DFT results

Task: estimate the r²SCAN result for tetragonal Ru2TbB2 in I4/mmm (remark: without LO-TO splitting).
Answer: highest phonon wavenumber at q = 0 (without LO–TO splitting) 585 cm^-1

Task: estimate the GGA-PBEsol result for rock-salt magnesium selenide (-1.5% uniaxial strain along [111]) (remark: without LO-TO splitting).
Answer: highest phonon wavenumber at q = 0 (without LO–TO splitting) 195 cm^-1

Q: What does r²SCAN give for MgZn3S2Te2 in Pm (remark: without LO-TO splitting)?
A: The highest phonon wavenumber at q = 0 (without LO–TO splitting) is 368 cm^-1.

Q: What does HSE give for Zr<sub>3</sub>C<sub>2</sub> in P-3m1 (+0.75% biaxial strain in the (11-20) plane) (remark: without LO-TO splitting)?
A: The highest phonon wavenumber at q = 0 (without LO–TO splitting) is 578 cm^-1.

Task: estimate the LDA result for PbTaO3 in Pm-3m (remark: without LO-TO splitting).
Answer: highest phonon wavenumber at q = 0 (without LO–TO splitting) 593 cm^-1

Task: estimate the GGA-PBEsol result for ZrRuTe in F-43m (remark: without LO-TO splitting).
Answer: highest phonon wavenumber at q = 0 (without LO–TO splitting) 215 cm^-1

Q: What does HSE give for V<sub>5</sub>Mo<sub>3</sub> in P4/mmm (remark: without LO-TO splitting)?
A: The highest phonon wavenumber at q = 0 (without LO–TO splitting) is 318 cm^-1.

Q: What does LDA give for Pd2P in Fm-3m (remark: without LO-TO splitting)?
A: The highest phonon wavenumber at q = 0 (without LO–TO splitting) is 285 cm^-1.

Q: What does HSE12 give for delta′-niobium nitride in P6<sub>3</sub>/mmc (remark: without LO-TO splitting)?
A: The highest phonon wavenumber at q = 0 (without LO–TO splitting) is 708 cm^-1.

Q: What does r2SCAN+D3(BJ) give for ZrTaSnS<sub>6</sub> in P3m1 (remark: without LO-TO splitting)?
A: The highest phonon wavenumber at q = 0 (without LO–TO splitting) is 377 cm^-1.

Task: estimate the CHGNet 0.3.0 (machine-learned potential) result for Pb3SnSe4 in R-3m (-1% biaxial strain in the (0001) plane) (remark: without LO-TO splitting).
Answer: highest phonon wavenumber at q = 0 (without LO–TO splitting) 110 cm^-1

Task: estimate the GGA-PBEsol result for CsKH<sub>2</sub>I<sub>4</sub> in I422 (on the lattice of CsRbH2I4) (remark: without LO-TO splitting).
Answer: highest phonon wavenumber at q = 0 (without LO–TO splitting) 888 cm^-1

Q: What does HSE give for Pd<sub>3</sub>Ag<sub>2</sub>AuO<sub>6</sub> in P2/m (remark: without LO-TO splitting)?
A: The highest phonon wavenumber at q = 0 (without LO–TO splitting) is 635 cm^-1.

Task: estimate the r2SCAN+rVV10 result for ZrHf2SSe5 in P3m1 (at 1 GPa) (remark: without LO-TO splitting).
Answer: highest phonon wavenumber at q = 0 (without LO–TO splitting) 323 cm^-1

Task: estimate the GGA-PBEsol result for SrBiAsO<sub>6</sub> in P312 (+2.4% biaxial strain in the (0001) plane, other dimensions held) (remark: without LO-TO splitting).
Answer: highest phonon wavenumber at q = 0 (without LO–TO splitting) 615 cm^-1

Q: What does vdW-DF2 give for CsBiS<sub>2</sub> in R-3m (remark: without LO-TO splitting)?
A: The highest phonon wavenumber at q = 0 (without LO–TO splitting) is 230 cm^-1.

Q: What does r2SCAN+D3(BJ)-ATM give for ZnCd<sub>2</sub>C<sub>3</sub>N<sub>6</sub> in C2/m (-1% biaxial strain in the (010) plane) (remark: without LO-TO splitting)?
A: The highest phonon wavenumber at q = 0 (without LO–TO splitting) is 2067 cm^-1.

Q: What does SevenNet-l3i5 (machine-learned potential) give for BaSn<sub>2</sub>O<sub>3</sub> in Imma (remark: doubtful: it relaxed to a cell whose proportions differ from the given one's by over 8%; without LO-TO splitting)?
A: The highest phonon wavenumber at q = 0 (without LO–TO splitting) is 444 cm^-1.

Q: What does PET-MAD-S 1.6 (machine-learned potential) give for Nb<sub>3</sub>Cu in Cmmm (remark: without LO-TO splitting)?
A: The highest phonon wavenumber at q = 0 (without LO–TO splitting) is 220 cm^-1.

Q: What does SevenNet-0 (machine-learned potential) give for MgLa3Y2 in P4/mmm (remark: without LO-TO splitting)?
A: The highest phonon wavenumber at q = 0 (without LO–TO splitting) is 167 cm^-1.

Task: estimate the GGA-PBEsol result for SrY<sub>3</sub>Zn<sub>2</sub> in P4/mmm (remark: without LO-TO splitting).
Answer: highest phonon wavenumber at q = 0 (without LO–TO splitting) 147 cm^-1

Task: estimate the GGA-PBEsol result for WCo<sub>2</sub> in Immm (remark: without LO-TO splitting).
Answer: highest phonon wavenumber at q = 0 (without LO–TO splitting) 240 cm^-1

Task: estimate the PET-OMat-S (machine-learned potential) result for NbCu2 in I4/mmm (remark: without LO-TO splitting).
Answer: highest phonon wavenumber at q = 0 (without LO–TO splitting) 211 cm^-1

Task: estimate the LDA result for Ag3VTe4 in P-43m (remark: without LO-TO splitting).
Answer: highest phonon wavenumber at q = 0 (without LO–TO splitting) 258 cm^-1

Q: What does CHGNet 0.3.0 (machine-learned potential) give for W<sub>8</sub>Hg in I4/mmm (+3.6% uniaxial strain along [001]) (remark: without LO-TO splitting)?
A: The highest phonon wavenumber at q = 0 (without LO–TO splitting) is 174 cm^-1.

Task: estimate the PET-MAD-S 1.6 (machine-learned potential) result for hexagonal ditantalum nitride in P-31m (remark: without LO-TO splitting).
Answer: highest phonon wavenumber at q = 0 (without LO–TO splitting) 574 cm^-1

Q: What does GGA-PBEsol give for Lu<sub>4</sub>Ir<sub>2</sub>AgAuC<sub>2</sub> in I4/mmm (remark: without LO-TO splitting)?
A: The highest phonon wavenumber at q = 0 (without LO–TO splitting) is 1006 cm^-1.

Q: What does HSE give for Ba<sub>4</sub>Zn<sub>3</sub>AgGe<sub>4</sub> in I-42m (remark: without LO-TO splitting)?
A: The highest phonon wavenumber at q = 0 (without LO–TO splitting) is 166 cm^-1.

Task: estimate the CHGNet 0.3.0 (machine-learned potential) result for ordered Cd<sub>0.25</sub>Zn<sub>0.75</sub>Se in P-4m2 (-0.75% biaxial strain in the (110) plane) (remark: without LO-TO splitting).
Answer: highest phonon wavenumber at q = 0 (without LO–TO splitting) 194 cm^-1

Task: estimate the GGA-PBEsol result for SrCaNi<sub>2</sub>Zn in Imm2 (on the lattice of SrCaPd2Zn) (remark: without LO-TO splitting).
Answer: highest phonon wavenumber at q = 0 (without LO–TO splitting) 222 cm^-1

Task: estimate the GGA-PBEsol result for hafnium disulfide (HfS<sub>2</sub>) in Pca2<sub>1</sub> (remark: without LO-TO splitting).
Answer: highest phonon wavenumber at q = 0 (without LO–TO splitting) 380 cm^-1
When HfS2 (P-3m1) is measured, the highest zone-centre phonon is 336 cm⁻¹ (single crystal, Raman scattering).

Q: What does HISS give for MAX-phase V<sub>2</sub>GaC (+3.6% uniaxial strain along [11-20]) (remark: without LO-TO splitting)?
A: The highest phonon wavenumber at q = 0 (without LO–TO splitting) is 721 cm^-1.